## ScIn2AlO6 [R3]
MACE-MPA-0 (machine-learned potential) results
remark: without LO-TO splitting
maximum zone-center phonon frequency (no LO-TO splitting): 628 cm-1

## Mo3FeN4 [P2/m]
MACE-MPA-0 (machine-learned potential) results
remark: without LO-TO splitting
maximum zone-center phonon frequency (no LO-TO splitting): 632 cm-1

## IrPtSi₂ [Pmm2, #25]
PBE results
remark: without LO-TO splitting
maximum zone-center phonon frequency (no LO-TO splitting): 375 cm-1

## TiWB₃ [Cmcm, #63]
SevenNet-0 (machine-learned potential) results
remark: without LO-TO splitting
maximum zone-center phonon frequency (no LO-TO splitting): 708 cm-1

## ordered ScGa₀.₅Al₀.₅O₃ [P6̄m2, #187]
SevenNet-l3i5 (machine-learned potential) results
remark: without LO-TO splitting
maximum zone-center phonon frequency (no LO-TO splitting): 686 cm-1

## Ge3N4 [I-43d]
PBEsol results
remark: without LO-TO splitting
maximum zone-center phonon frequency (no LO-TO splitting): 834 cm-1
measured: Ge3N4 (Fd-3m): highest zone-centre phonon 856 cm⁻¹ (powder, Raman spectroscopy)

## Sc2GaAl3N6 [Cm]
MACE-MPA-0 (machine-learned potential) results
remark: without LO-TO splitting
maximum zone-center phonon frequency (no LO-TO splitting): 660 cm-1

## H₂MnO₂, sheet, biaxial in-plane strain ε = +2%
PBEsol results
remark: without LO-TO splitting
maximum zone-center phonon frequency (no LO-TO splitting): 3734 cm-1

## Ba2OsAlO6 [Fm-3m]
MACE-MPA-0 (machine-learned potential) results
remark: not the ground state; without LO-TO splitting
maximum zone-center phonon frequency (no LO-TO splitting): 692 cm-1

## HfSiN₂O [P2₁, #4]
MACE-MPA-0 (machine-learned potential) results
remark: without LO-TO splitting
maximum zone-center phonon frequency (no LO-TO splitting): 809 cm-1

## SnWO₅ [Pm, #6]
PBE results
remark: without LO-TO splitting
maximum zone-center phonon frequency (no LO-TO splitting): 844 cm-1

## In4Ga3Sb7 [R3m]
PET-OMat-S (machine-learned potential) results
remark: without LO-TO splitting
maximum zone-center phonon frequency (no LO-TO splitting): 200 cm-1